First-principles data

SCAN0 run on monoclinic AlNbO4 (aluminum niobate) [P2/c], under biaxial strain of -2% in the (100) plane finished: calculated smallest direct gap = 6.017 eV
SCAN run on Ta2NbRu [P4/mmm] finished: average volume per atom = 16.4 Å³ per atom
PET-MAD-S 1.6 (machine-learned potential) run on tetragonal Si3Ge2Sn [I-4m2], under 1 GPa finished: κl,avg (300 K) = 26.31 W/(m K), phonon thermal conductivity perpendicular to the c-axis at 300 K = 31.21 W/(m K), lattice thermal conductivity (κxx + κyy + κzz)/3 at 300 K with one isotope per element = 29.07 W/(m K)
r2SCAN+SOC run on PdIn2 [Fm-3m] finished: average DOS within approximately ±0.2 eV of the Fermi level = 0.362 states/eV per atom, Fermi velocity averaged over the Fermi surface = 12.16 10⁵ m/s
GW (G₀W₀@r2SCAN) run on cubic HfIrBi [F-43m], fixed HfCoBi cell finished: calculated smallest direct gap = 1.042 eV
HISS run on cubic Sr3PBr3 [Pm-3m] finished: calculated bandgap energy = 2.58 eV
BEEF-vdW run on orthorhombic Sc2GaP [Cmcm] finished: average volume per atom = 19.6 Å³ per atom
PET-OMat-S (machine-learned potential) run on orthorhombic Li2Cu3Ni3 [Fmmm] finished: elastic-constant Debye temperature TD = 384.0 K
LDA run on orthorhombic HfIn5 [Cmmm] finished: average DOS within approximately ±0.2 eV of the Fermi level = 0.564 states/eV per atom
vdW-DF3-opt1 run on zinc-blende ZnS, under biaxial strain of -0.8% in the (110) plane finished: average volume per atom = 19.1 Å³ per atom; vs measured: unstrained ZnS (F-43m): volume = 19.78 Å³/atom (diffraction)
SevenNet-l3i5 (machine-learned potential) run on monoclinic Y10BC [C2/m] (remark: doubtful: the cell and its end members may not have kept one structure) finished: energy relative to the composition-weighted average of Y5C and Y5B in their R-3m forms = -10.11 meV per atom
PBEsol+SOC run on rhombohedral Zr3C2 [R-3m] finished: average DOS within approximately ±0.2 eV of the Fermi level = 0.428 states/eV per atom
r²SCAN run on In3Al2N4As [R3m], -1% biaxial strain in the (10-10) plane finished: lowest optical phonon frequency at Γ (imaginary shown as negative) = 44.41 cm⁻¹
r2SCAN+D3(BJ) run on PtSn2Se6 [R-3] finished: bulk modulus K = 35 GPa
optB88-vdW run on rhombohedral Al4BSb5 [R3m] finished: average DOS within approximately ±0.2 eV of the Fermi level = 0.038 states/eV per atom
PBEsol run on Rb2SnCl6 [R-3] finished: average volume per atom = 28.7 Å³ per atom; vs measured: Rb2SnCl6 (Fm-3m): volume = 28.94 Å³/atom (diffraction)
HSE06 run on cubic IrRhCdGa [F-43m] finished: bulk modulus K = 200 GPa
HSE06 run on rhombohedral YAuO2 [R-3m] finished: density = 8.019 g/cm^3, length of lattice vector a = 3.552 Å
HSE06+BSE run on Cs2CdO2 [I4/mmm], on the lattice of Rb2CdO2 finished: EB of the lowest-lying direct exciton = 1.133 eV
PBEsol run on orthorhombic CaCu2O3 [Pmmn] finished: average DOS within approximately ±0.4 eV of the Fermi level = 0.282 states/eV per atom
vdW-DF2 run on tetragonal Ti3FeRh2 [P4/mmm], fixed Zr3FeRh2 cell (remark: doubtful) finished: calculated bandgap energy = 0.00 eV
r²SCAN run on InRh2NiC [P4/mmm] finished: formation energy per atom = -0.16 eV/atom
WC run on rhombohedral CaBiO3 [R3], under 15 GPa finished: calculated bandgap energy = 2.21 eV
HSE06 run on HfNb2TaC4 [Pmmm], on the lattice of TiNb2TaC4 finished: average DOS within approximately ±0.2 eV of the Fermi level = 0.274 states/eV per atom